First-principles data

Calculations on LiMg$_{2}$ (space group P-3m1, #164) with MEAM (force field) yield an elastic stiffness coefficient c$_{44}$ of 6.77 GPa.

Calculations on ordered Cd$_{0.5}$Hg$_{0.5}$S (space group P3m1, #156) (-1% uniaxial strain along [11-20]) with PET-OMat-S (machine-learned potential) yield a strain-induced change in total energy of 0.358 meV/atom and a stress along the uniaxial loading direction (positive for tension) of -0.456 GPa.

Calculations on magnesium bismuthide (space group Pn-3m, #224) with GGA-PBEsol yield a volume per atom of 31 Å³ per atom.

With SevenNet-l3i5 (machine-learned potential), we obtain for LiScRu$_{2}$O$_{6}$ (space group I-42m, #121) a lowest optical-branch frequency at the BZ center (negative for an imaginary mode) of -245.8 cm⁻¹.

With GLLB-SC, we obtain for Sr$_{2}$SnTiO$_{6}$ (space group Fm-3m, #225) (remark: doubtful) a hole conductivity effective mass (directional harmonic mean) of 1.465 m0.

With GGA-PBEsol, we obtain for Sc$_{2}$AlGaN$_{4}$ (space group Pmmm, #47) a density of 4.938 g/cc, an average nearest-neighbor distance ⟨d$_{NN}$⟩ of 2.148 Å, a lattice constant a of 3.062 Å, a lattice constant b of 4.346 Å, a c-axis length of 6.131 Å and an average nearest-neighbor distance at the 6-coordinate Al site of 2.136 Å.

With HSE06@PBE, we obtain for HfSi7C8 (space group P3m1) a calculated E$_{g}$ (direct) of 2.223 eV.

Calculations on NaScMn2O4 (space group P4/nmm) with PBE+U yield a magnetization M of 0.0 μB per atom.

Calculations on δ-MoN (space group P63mc) (-2% biaxial strain in the (0001) plane) with MACE-MPA-0 (machine-learned potential) (remark: doubtful) yield a volume per atom of 10 Å³ per atom. Measurements on unstrained MoN (P63mc) find a volume of 10.01 Å³/atom (diffraction).

With PW91, we obtain for FeCo$_{3}$PdNi$_{3}$ (space group P-4m2, #115) (-2.4% uniaxial strain along [001]) a DOS near E$_{F}$ (about ±0.2 eV) of 1.105 states/eV per atom, a spin polarisation of the electronic states near the Fermi level of -67.57 % and a largest single-site spin moment (m$_{max}$) of 2.596 μ_B.

Calculations on ordered Hg$_{0.5}$Zn$_{0.5}$Te (space group P-4m2, #115) (-2.25% uniaxial strain along [110]) with GGA-PBEsol yield a strain-induced change in total energy of 1.487 meV/atom and a stress along the uniaxial loading direction (positive for tension) of -0.647 GPa.

Calculations on Na$_{2}$LiF$_{3}$ (space group P-3m1, #164) (-2% biaxial strain in the (0001) plane) with PBEsol+D3(BJ) yield a strain-induced change in total energy of 2.974 meV/atom and a ⟨σ$_{∥}$⟩ (tension positive) of -2.443 GPa.